Simulation summary

strontium metaniobate [P3̄1m] | PBEsol | atomic volume 14.2 Å³/atom; vs measured: SrNb2O6 (P21/c): volume = 13.18 Å³/atom (diffraction)
Cu₂ZnO₄ [I4₁/a], +2.4% (001) biaxial strain | PBEsol | atomic volume 9.9 Å³/atom
Mn₇CuN₂ [P4/mmm] | PBEsol (remark: doubtful: the cell isn't fully relaxed) | atomic volume 10.1 Å³/atom
LuInSe2 [R-3m] | SevenNet-0 (machine-learned potential) | atomic volume 28.0 Å³/atom
ScRh₄In₃ [R3̄m] | HSE06 | atomic volume 16.3 Å³/atom
Cr₂CoB₂ [Immm] | r2SCAN | atomic volume 8.6 Å³/atom
Zr₄RuAu [P4/mmm] | PET-OMat-S (machine-learned potential) | atomic volume 20.2 Å³/atom
Ta₅Mo [Cmmm], under 12 GPa | r2SCAN | atomic volume 16.8 Å³/atom
PbTa5Ge6 [Cmmm] | r2SCAN | atomic volume 19.0 Å³/atom
Na₂AgTl₃S₆ [C2/m] | HSE06 | atomic volume 21.7 Å³/atom
carbon dioxide [Pnma], under 1 GPa | LDA | atomic volume 11.7 Å³/atom; vs measured: CO2 (Pa-3) at ambient pressure: volume = 14.82 Å³/atom (150 K, diffraction)
vanadium disulfide [P6̄m2] | LDA (remark: doubtful) | atomic volume 16.2 Å³/atom
ordered Al₀.₂₅In₀.₅Ga₀.₂₅P₀.₇₅Sb₀.₂₅ [Pm], +0.8% (001) biaxial strain | r2SCAN | atomic volume 25.4 Å³/atom
B₅PN₂Sb₂ [Imm2] | mBEEF | atomic volume 11.4 Å³/atom
ordered CdS₀.₂₅Se₀.₅Te₀.₂₅ [P4̄m2] | PBEsol | atomic volume 28.7 Å³/atom
HfSn₂SSe₅ [P3m1] | rev-vdW-DF2 | atomic volume 25.5 Å³/atom
MgAg2SnS4 [P-42m] | PBEsol | atomic volume 23.2 Å³/atom
Cd₃Hg₂ZnS₆ [P3m1] | Stillinger-Weber (force field) | atomic volume 24.0 Å³/atom
ilmenite-type ZnTiO3 [R-3], +3% biaxial strain in the (0001) plane | HSE06 | atomic volume 10.7 Å³/atom
ordered Ga₀.₅Al₀.₅P₀.₇₅Sb₀.₂₅ [R3m] | r2SCAN | atomic volume 22.4 Å³/atom
ordered MgSi₀.₅Ge₀.₅O₃ [P1], under uniaxial strain of -0.75% in the [001] direction | rigid-ion Morse (force field) (remark: doubtful: it relaxed to a cell whose proportions differ from the given one's by over 8%) | atomic volume 10.5 Å³/atom
ordered Ga₀.₅Al₁.₅BN₃ [P3m1], under 10 GPa | r2SCAN | atomic volume 8.8 Å³/atom
Ag₂HgSnSTe₃ [Cm], -0.8% (010) biaxial strain | PBEsol | atomic volume 30.1 Å³/atom
CaNi₃Si₂ [P6/mmm], -1% (101̄0) biaxial strain | PET-OMat-S (machine-learned potential) | atomic volume 13.9 Å³/atom